First-principles data

PET-OMat-S (machine-learned potential) predicts that trigonal ordered Ge₀.₂Si₀.₈C [P3m1] has a mean atomic volume of 10.8 Å³ per atom. When PdLi2 (P6/mmm) is measured, the volume is 14.09 Å³/atom (diffraction). PET-MAD-S 1.6 (machine-learned potential) predicts that hexagonal PdLi₂ [P6/mmm] has a mean atomic volume of 13.6 Å³ per atom.